Simulation summary

Formula, Space group, Case, experimental value, Method, Result
ordered AlP0.75As0.25, #115, -, -, GFN1-xTB (tight binding), shear modulus (Hill average) 35.47 GPa; Young's modulus (Hill average) 90.93 GPa; elastic constant C11 124.8 GPa; elastic constant C12 29.93 GPa; elastic constant C13 53.91 GPa; elastic constant C33 100.2 GPa
ClTl, #225, -, "ClTl (Pm-3m): shear modulus 9 GPa, Young's modulus 24 GPa", LDA, shear modulus (Hill average) 8.94 GPa; Young's modulus (Hill average) 24.37 GPa; elastic constant C11 68.11 GPa; elastic constant C12 10.50 GPa; elastic constant C44 2.94 GPa
RbAu, Pm-3m, on the lattice of CsAu, -, LDA, shear modulus (Hill average) 8.01 GPa; Young's modulus (Hill average) 19.91 GPa; elastic constant C11 20.83 GPa; elastic constant C12 8.92 GPa; elastic constant C44 9.77 GPa; Poisson's ratio (Hill average) 0.242
LuTeF, R-3m, -, -, PBEsol, shear modulus (Hill average) 27.51 GPa; Young's modulus (Hill average) 72.38 GPa; elastic constant C11 109.0 GPa; elastic constant C12 45.02 GPa; elastic constant C13 31.09 GPa
ZrVSi4, P2/c, -, -, SevenNet-0 (machine-learned potential), shear modulus (Hill average) 42.66 GPa; Young's modulus (Hill average) 117.0 GPa; Poisson's ratio (Hill average) 0.371; longitudinal speed of sound in a polycrystal 6.606 km/s; transverse speed of sound in a polycrystal 2.989 km/s; elastic Debye temperature 409.1 K
In2S3, #166, -, -, LDA, shear modulus (Hill average) 26.60 GPa; Young's modulus (Hill average) 67.13 GPa; elastic constant C11 125.4 GPa; elastic constant C12 46.14 GPa; elastic constant C13 24.83 GPa; elastic constant C33 44.73 GPa
AlB2, P6/mmm, -, Young's modulus 412 GPa, PET-OMAD-S (machine-learned potential), shear modulus (Hill average) 104.8 GPa; Young's modulus (Hill average) 264.6 GPa; elastic constant C11 564.4 GPa; elastic constant C12 97.27 GPa; elastic constant C13 -0.44 GPa; elastic constant C33 394.0 GPa
AlN7Ti6, #12, -, -, SevenNet-0 (machine-learned potential), shear modulus (Hill average) 145.2 GPa; Young's modulus (Hill average) 374.1 GPa; Poisson's ratio (Hill average) 0.288; longitudinal speed of sound in a polycrystal 9.751 km/s; transverse speed of sound in a polycrystal 5.320 km/s; elastic Debye temperature 833.2 K
BaSnTe2, #166, -, -, revPBE, shear modulus (Hill average) 17.85 GPa; Young's modulus (Hill average) 44.94 GPa; elastic constant C11 51.76 GPa; elastic constant C12 13.75 GPa; elastic constant C13 25.04 GPa
BGaNP, #156, at 5 GPa, -, PBE, shear modulus (Hill average) 120.6 GPa; Young's modulus (Hill average) 294.5 GPa; elastic constant C11 363.0 GPa; elastic constant C12 87.24 GPa; elastic constant C13 56.82 GPa
SnS2, Fd-3m, -, -, PET-MAD-S 1.6 (machine-learned potential), shear modulus (Hill average) 28.52 GPa; Young's modulus (Hill average) 71.23 GPa; elastic constant C11 72.45 GPa; elastic constant C12 34.60 GPa; elastic constant C44 37.55 GPa; Poisson's ratio (Hill average) 0.249
GeSc2Te4, #119, -, -, PBEsol, shear modulus (Hill average) 33.09 GPa; Young's modulus (Hill average) 82.09 GPa; elastic constant C11 135.2 GPa; elastic constant C12 14.58 GPa; elastic constant C13 13.32 GPa; elastic constant C33 121.7 GPa
AlLaO6Sc2, #146, -, -, SevenNet-0 (machine-learned potential), shear modulus (Hill average) 62.75 GPa; Young's modulus (Hill average) 165.9 GPa; elastic constant C11 265.7 GPa; elastic constant C12 128.4 GPa; elastic constant C13 98.10 GPa; elastic constant C33 229.0 GPa
PdSi4, #68, -, -, PET-OMAD-S (machine-learned potential), shear modulus (Hill average) 52.19 GPa; Young's modulus (Hill average) 138.0 GPa; highest zone-centre vibration of the computed cell 384.8 cm⁻¹; Poisson's ratio (Hill average) 0.322; longitudinal speed of sound in a polycrystal 6.413 km/s; transverse speed of sound in a polycrystal 3.287 km/s
CdHg4S5, Imm2, -, -, SevenNet-l3i5 (machine-learned potential), shear modulus (Hill average) 14.22 GPa; Young's modulus (Hill average) 38.99 GPa; Poisson's ratio (Hill average) 0.371; longitudinal speed of sound in a polycrystal 3.237 km/s; transverse speed of sound in a polycrystal 1.465 km/s; elastic Debye temperature 164.0 K
In4S2SeTe, #156, -, -, SevenNet-l3i5+D3(BJ) (machine-learned potential), shear modulus (Hill average) 10.24 GPa; Young's modulus (Hill average) 27.38 GPa; elastic constant C11 56.68 GPa; elastic constant C12 29.33 GPa; elastic constant C13 15.33 GPa; elastic constant C33 33.49 GPa
Ga2LaO6Y, #123, on the lattice of LaYAl2O6, -, PBE, shear modulus (Hill average) 127.1 GPa; Young's modulus (Hill average) 328.0 GPa; elastic constant C11 448.9 GPa; elastic constant C12 171.3 GPa; elastic constant C13 163.5 GPa
Co2NiPd, #65, -, -, MACE-MPA-0 (machine-learned potential), shear modulus (Hill average) 105.1 GPa; Young's modulus (Hill average) 267.1 GPa; Poisson's ratio (Hill average) 0.271; longitudinal speed of sound in a polycrystal 5.905 km/s; transverse speed of sound in a polycrystal 3.309 km/s; elastic Debye temperature 475.8 K
Ca2GeO4, #55, -, -, MACE-MPA-0 (machine-learned potential), shear modulus (Hill average) 68.21 GPa; Young's modulus (Hill average) 172.8 GPa; Poisson's ratio (Hill average) 0.267; longitudinal speed of sound in a polycrystal 7.157 km/s; transverse speed of sound in a polycrystal 4.035 km/s; elastic Debye temperature 579.3 K
Be3Cd2Te7Zn2, #160, -, -, MACE-MPA-0+D3(BJ) (machine-learned potential), shear modulus (Hill average) 19.60 GPa; Young's modulus (Hill average) 52.50 GPa; elastic constant C11 84.18 GPa; elastic constant C12 38.21 GPa; elastic constant C13 34.42 GPa; elastic constant C33 110.4 GPa
GaO4ScZn, #74, -, -, SevenNet-0 (machine-learned potential), shear modulus (Hill average) 60.30 GPa; Young's modulus (Hill average) 159.6 GPa; Poisson's ratio (Hill average) 0.323; longitudinal speed of sound in a polycrystal 6.790 km/s; transverse speed of sound in a polycrystal 3.470 km/s; elastic Debye temperature 511.9 K
BInNP, #156, -, -, PBEsol, shear modulus (Hill average) 76.50 GPa; Young's modulus (Hill average) 193.3 GPa; elastic constant C11 250.6 GPa; elastic constant C12 71.25 GPa; elastic constant C13 55.79 GPa; elastic constant C33 370.3 GPa
rock-salt PbSe, Fm-3m, -, "shear modulus 26.2 GPa (isotropic average of measured elastic constants), Young's modulus 66.9 GPa (clausthalite), C11 124 GPa (cubic), C12 19.8 GPa (rock salt, 195.8 K), C44 16 GPa (cubic)", PBEsol, shear modulus (Hill average) 30.44 GPa; Young's modulus (Hill average) 76.87 GPa; elastic constant C11 139.0 GPa; elastic constant C12 11.41 GPa; elastic constant C44 17.61 GPa
ordered Sc0.75Al0.25N, #6, on the lattice of In3AlN4, -, r²SCAN, shear modulus (Hill average) 60.70 GPa; Young's modulus (Hill average) 156.6 GPa; Poisson's ratio (Hill average) 0.290; longitudinal speed of sound in a polycrystal 8.015 km/s; transverse speed of sound in a polycrystal 4.359 km/s
Al6P5As, Cm, -, -, GFN1-xTB (tight binding), shear modulus (Hill average) 24.88 GPa; Young's modulus (Hill average) 64.71 GPa
Co3CuNi4, #99, -, -, EAM (force field), shear modulus (Hill average) 73.90 GPa; Young's modulus (Hill average) 193.7 GPa; elastic constant C11 297.8 GPa; elastic constant C12 73.02 GPa; elastic constant C13 142.9 GPa; elastic constant C33 220.8 GPa
BiIr2NbS8, Pmn21, -, -, PBE+D3(BJ), shear modulus (Hill average) 24.33 GPa; Young's modulus (Hill average) 62.17 GPa; Poisson's ratio (Hill average) 0.278
SSeSn, #156, on the lattice of GeSSe, -, PBE+D3(BJ), shear modulus (Hill average) 32.81 GPa; Young's modulus (Hill average) 85.64 GPa; elastic constant C12 63.86 GPa; elastic constant C13 34.75 GPa; elastic constant C33 83.81 GPa
AsBGaSb, #160, -, -, PET-OMat-S (machine-learned potential), shear modulus (Hill average) 48.09 GPa; Young's modulus (Hill average) 118.6 GPa; elastic constant C11 141.9 GPa; elastic constant C12 40.85 GPa; elastic constant C13 34.05 GPa; elastic constant C33 165.4 GPa
MgTiHg6, P-6m2, -, -, PET-OMat-S (machine-learned potential), shear modulus (Hill average) 13.62 GPa; Young's modulus (Hill average) 37.58 GPa; elastic constant C11 68.03 GPa; elastic constant C12 44.45 GPa; elastic constant C13 40.41 GPa; elastic constant C33 81.72 GPa
Hf4N7Ti3, #12, -, -, PET-OMAD-S (machine-learned potential), shear modulus (Hill average) 153.4 GPa; Young's modulus (Hill average) 384.2 GPa; Poisson's ratio (Hill average) 0.252; longitudinal speed of sound in a polycrystal 6.571 km/s; transverse speed of sound in a polycrystal 3.783 km/s; elastic Debye temperature 569.8 K
RuAsSb, Pmn21, -, -, PET-OMat-S (machine-learned potential), shear modulus (Hill average) 76.45 GPa; Young's modulus (Hill average) 191.2 GPa; Poisson's ratio (Hill average) 0.251; longitudinal speed of sound in a polycrystal 5.208 km/s; transverse speed of sound in a polycrystal 3.004 km/s; elastic Debye temperature 369.2 K